Task: estimate the DFT (LDA) result for LiNa3Br4 (#221) (remark: doubtful: the cell and its end members may not have kept one structure).
Answer: energy of mixing from NaBr and LiBr in the Fm-3m structure 21.56 meV/atom

Q: What does r2SCAN+rVV10 give for Al3Ge (#225) (remark: doubtful: the k-mesh, or the interpolation on it, may be too coarse)?
A: The density of states within about 0.2 eV of the Fermi level is 0.351 states/eV per atom and the mean Fermi velocity is 13.68 10⁵ m/s.

Q: What does rev-vdW-DF2 give for silicon carbide (#187) (uniaxial strain ε = -0.5% along [11-20])?
A: The volume is 13.8 Å³ per atom.
Experiment gives unstrained SiC (R3m) a volume of 10.33 Å³/atom (diffraction).

Q: What does DFT-PBEsol give for BaZnO2 (Cmcm) (+2% biaxial strain in the (010) plane, other dimensions held) (remark: without LO-TO splitting)?
A: The top optical phonon is 604 cm⁻¹.

Task: estimate the DFT-r2SCAN result for zinc metastannate (#12).
Answer: energy of formation -1.73 eV per atom

Task: estimate the DFT-PBEsol result for SnIrCuS4 (#74).
Answer: theoretical band gap 0.65 eV

Q: What does PBEsol+D3(BJ) give for Bi3Mg4Sr2Sb (#38)?
A: The energy of formation is -0.59 eV per atom.

Q: What does GFN1-xTB (tight binding) give for B1 gallium nitride (biaxial ε∥ = -2%, (111) plane)?
A: The energy relative to the unstrained cell is 6.475 meV/atom and the mean in-plane stress, positive in tension is -4.887 GPa.

Task: estimate the DD-PBE0 result for Na2RbH3 (#71).
Answer: theoretical smallest direct gap 5.649 eV

Task: estimate the r2SCAN+SOC result for PtPdH6 (#148) (biaxial ε∥ = +1.6%, (10-10) plane).
Answer: volume 8.7 Å³ per atom

Task: estimate the DFT-PBEsol result for GeSiC (#44) (uniaxial strain ε = -1.5% along [100]).
Answer: volume 14.1 Å³ per atom

Q: What does r2SCAN+D4 give for Ga3InTe2Se2 (#160) (biaxial ε∥ = +0.5%, (0001) plane)?
A: The volume is 28.9 Å³ per atom.

Q: What does DFT-PBEsol give for Sn2Ge9Si (#156)?
A: The lowest optical phonon at the zone centre (negative if imaginary) is 32.95 cm⁻¹.

Task: estimate the DFT-r2SCAN result for Au5Fe (#65) (using the PdAu5 cell parameters).
Answer: net moment 0.56 μB per atom

Task: estimate the PET-OMAD-S (machine-learned potential) result for GaPd3Mg2 (#164).
Answer: lowest optical phonon at the zone centre (negative if imaginary) 92.17 cm⁻¹

Q: What does DFT-r2SCAN give for Zr2BiNaO6 (#44)?
A: The lowest optical phonon at the zone centre (negative if imaginary) is 17.46 cm⁻¹, the mean electronic relative permittivity is 4.992 and the long-wavelength refractive index (mean over directions) is 2.234.

Task: estimate the rVV10 result for ZnAgRbS2 (#15).
Answer: hole mass (harmonic mean over directions) 0.344 m_e

Q: What does DFT-HSE06 give for Al5As4Sb (#160) (using the Ga5As4Sb cell parameters)?
A: The theoretical band gap is 1.20 eV.

Q: What does DFT-r2SCAN give for Ni3In2Au (P6/mmm)?
A: The resistivity times mean free path, ρλ (along c) is 7.357 10⁻¹⁶ Ω m².

Q: What does DFT-r2SCAN give for B5As2Sb3 (#44)?
A: The volume is 16.3 Å³ per atom.

Task: estimate the DFT-PBEsol result for In3AlP3As (#6).
Answer: shear modulus (Hill average) 32.79 GPa, Young's modulus (Hill average) 84.75 GPa, Poisson's ratio (Hill average) 0.292, Vickers hardness (empirical estimate) 4.951 GPa and longitudinal speed of sound in a polycrystal 4.961 km/s

Q: What does r2SCAN+D3(BJ) give for ZrTiSnS6 (P3m1) (on the lattice of ZrTiSnSe6) (remark: without LO-TO splitting)?
A: The top optical phonon is 345 cm⁻¹.

Task: estimate the AM05 result for Al6Os2FeTi2Hf (#44).
Answer: energy of mixing from HfTi2Os3Al6 and HfTi2Fe3Al6 in the Imm2 structure -7.909 meV/atom

Task: estimate the OFR2 result for WTiB2 (#38).
Answer: energy of formation -0.80 eV per atom